DFT results

According to HSEsol, rhombohedral Au₃H₃La₃P₂Sb in R3 has a mean atomic volume of 18.2 A^3/atom. According to r2SCAN-L, orthorhombic Cd₂MgS₂Se in Imm2 has a mean atomic volume of 25.6 A^3/atom. According to hybrid DFT (HSE06), Nb4Rh4Sn3Sb in P-43m (+1% biaxial strain in the (111) plane) has a mean atomic volume of 19.5 A^3/atom. At the Hartree-Fock level, monoclinic AsNbPTa in Pc ((010) plane strained biaxially by +1%) shows a mean atomic volume of 17.5 A^3/atom. According to DFT (PBEsol), rhombohedral Cd₄SSe₄Sn in R3m has a mean atomic volume of 22.5 A^3/atom. At the mBEEF level, hexagonal In₂O₃ in P6₃/mmc (under an applied pressure of 2 GPa) shows a mean atomic volume of 13.4 A^3/atom. Measurements on In2O3 (R-3c) at ambient pressure find a volume of 12.61 Å³/atom (diffraction). According to r2SCAN+D3(BJ), γ-InSe in R3m has a mean atomic volume of 29.6 A^3/atom. According to PET-OMat-S (machine-learned potential), CuHg3Al8 in Pm-3m has a mean atomic volume of 19.5 A^3/atom. According to vdW-DF3-opt1, triclinic ClF₃Pt₂Se₂ in P1 has a mean atomic volume of 17.7 A^3/atom. At the MACE-MPA-0 (machine-learned potential) level, orthorhombic Au₃Pt₂Y in Imm2 shows a mean atomic volume of 18.9 A^3/atom. At the DFT (PBEsol) level, rhombohedral AlB₄Sb₅ in R3m shows a mean atomic volume of 19.7 A^3/atom. According to PET-OMat-S (machine-learned potential), rhombohedral BaO₃Ti (+1% axial strain in the [11-20] direction) has a mean atomic volume of 13.6 A^3/atom. As measured, unstrained BaO3Ti (R3m) has a volume of 12.83 Å³/atom (diffraction). According to r2SCAN+D3(BJ)-ATM, A15 SiV₃ has a mean atomic volume of 12.7 A^3/atom. Experimentally, it has a volume of 13.30 Å³/atom (diffraction). At the DFT (PBEsol) level, Sc3Te2Se in P-3m1 shows a mean atomic volume of 22.8 A^3/atom. At the HISS level, YNiB2 in Amm2 (at 2 GPa) shows a mean atomic volume of 13.3 A^3/atom. According to r2SCAN+SOC, ZrBiSe in Immm has a mean atomic volume of 25.0 A^3/atom. At the DFT (PBEsol) level, cubic F₆PbSr in Fm-3m shows a mean atomic volume of 22.3 A^3/atom. Experimentally, F6PbSr (P42/mmc) has a volume of 15.20 Å³/atom (diffraction). At the r2SCAN+D3(BJ) level, Sc3BiSe4Cl4 in Cm shows a mean atomic volume of 26.3 A^3/atom. At the DFT (PBEsol) level, tetragonal MnO₆SnSr₂ in I4/m ((001) plane strained biaxially by +2.4%) shows a mean atomic volume of 12.3 A^3/atom. According to hybrid DFT (HSE06), orthorhombic Cl₂LiO₄Sb₃ in Amm2 ((100) plane strained biaxially by +1%) has a mean atomic volume of 16.8 A^3/atom. At the DFT (PBEsol) level, tetragonal CsH₄K₃ in I4/mmm shows a mean atomic volume of 24.6 A^3/atom. At the DFT (PBEsol) level, trigonal Cd₂Mg₂SSe₃ in P3m1 ((11-20) plane strained biaxially by -1%) shows a mean atomic volume of 26.0 A^3/atom. At the DFT (PBEsol) level, Zr8AgAuIn2 in C2/m (+1% biaxial strain in the (001) plane) shows a mean atomic volume of 21.1 A^3/atom. According to PET-MAD-S 1.6 (machine-learned potential), orthorhombic AsBaSb in Amm2 (under an applied pressure of 4.5 GPa) has a mean atomic volume of 29.2 A^3/atom.